Computed values

formula & space group & system & theory & atomic volume [Å3/atom] & observed \\
\hline
ScInAl$_{2}$N$_{4}$ & C2/m, No. 12 & - & PET-OMat-S+D3(BJ) (machine-learned potential) & 10.0 & - \\
laitakarite (Bi$_{4}$Se$_{3}$) & R$\bar{3}$m, No. 166 & +1% biaxial strain parallel to (0001) & SevenNet-0+D3(BJ) (machine-learned potential) & 30.2 & unstrained Bi4Se3 (R-3m): volume 30.08 Å³/atom (diffraction) \\
Zr$_{2}$Pt$_{3}$In$_{2}$ & R$\bar{3}$m, No. 166 & - & BEEF-vdW & 20.9 & - \\
CoNi$_{2}$Fe$_{3}$ & C2/m, No. 12 & - & PBEsol & 10.8 & - \\
Ta$_{5}$Mo$_{3}$ & Pmm2, No. 25 & - & PBEsol & 16.7 & - \\
CsNa$_{2}$Sb & Fm$\bar{3}$m, No. 225 & - & r2SCAN & 32.8 & - \\
LaNi$_{2}$Ge$_{2}$ & I4/mmm, No. 139 & - & r2SCAN+SOC & 17.3 & - \\
Ag2CdSiSTe3 & Cm & - & rev-vdW-DF2 & 29.6 & - \\
Ba$_{3}$MoO$_{6}$ & C2/m, No. 12 & -1% biaxial strain parallel to (010) & PBEsol & 16.3 & - \\
Rb2MoCl4Br2 & I4/mmm & - & MACE-MPA-0 (machine-learned potential) & 32.2 & - \\
HfRuFeAl & F$\bar{4}$3m, No. 216 & - & HSE06 & 14.8 & - \\
Ba$_{2}$Ag$_{5}$LaSe$_{5}$S & Cm, No. 8 & - & r2SCAN & 26.2 & - \\
MgTl$_{2}$Te$_{4}$ & R$\bar{3}$m, No. 166 & - & r2SCAN+D3(BJ) & 35.2 & - \\
Ti$_{2}$Ag & I4/mmm, No. 139 & - & WC & 16.7 & - \\
AuCuCl$_{6}$ & R$\bar{3}$, No. 148 & - & PET-MAD-S 1.6 (machine-learned potential) & 22.1 & - \\
NbNi$_{2}$ & Immm, No. 71 & - & PBEsol & 12.6 & - \\
Ba$_{2}$AgO$_{3}$ & Immm, No. 71 & - & MACE-MPA-0 (machine-learned potential) & 19.0 & - \\
MgSnSe$_{2}$ & R$\bar{3}$m, No. 166 & - & PBEsol & 23.6 & - \\
CoPtGe & F$\bar{4}$3m, No. 216 & - & PBEsol & 14.6 & - \\
YSi2 & I4/mmm & - & HSE06 & 21.7 & YSi2 (P6/mmm): volume 17.71 Å³/atom (diffraction) \\
ScNiAs & F$\bar{4}$3m, No. 216 & -0.5% biaxial strain parallel to (001) & PET-OMat-S (machine-learned potential) & 16.4 & - \\
BaYTe2 & R-3m & - & PBEsol & 33.6 & - \\
AlB2-type ZrB$_{2}$ & - & - & SCAN & 10.2 & volume 10.18 Å³/atom (diffraction) \\
BaSb2Al2O7 & R32 & -1.2% uniaxial strain along [11-20] & r2SCAN & 17.2 & - \\
Ge4SSe2Te & C2/m & - & r2SCAN & 22.7 & - \\
Ca$_{2}$CuO$_{2}$F$_{2}$ & I4/mmm, No. 139 & - & LDA & 12.2 & - \\
Li$_{2}$CdSiTe$_{4}$ & I$\bar{4}$2m, No. 121 & - & PBEsol & 29.6 & - \\
zinc-blende AlAs & F-43m & - & revTPSS & 23.0 & volume 22.67 Å³/atom (diffraction) \\
3R-CuAlO$_{2}$ & - & -3% biaxial strain parallel to (11$\bar{2}$0) & PET-MAD-S 1.6 (machine-learned potential) & 9.5 & unstrained CuAlO2 (R-3m): volume 10.04 Å³/atom (diffraction) \\
Zr$_{2}$CoNi & P2$_{1}$/m, No. 11 & -0.5% biaxial strain parallel to (001) & PBEsol & 15.8 & - \\
HgTe & F$\bar{4}$3m, No. 216 & - & LDA & 33.6 & volume 33.70 Å³/atom (diffraction) \\
wurtzite AlN & - & -1.6% biaxial strain parallel to (11$\bar{2}$0) & rMS-RPBEl & 10.4 & unstrained AlN (P63mc): volume 10.43 Å³/atom (diffraction) \\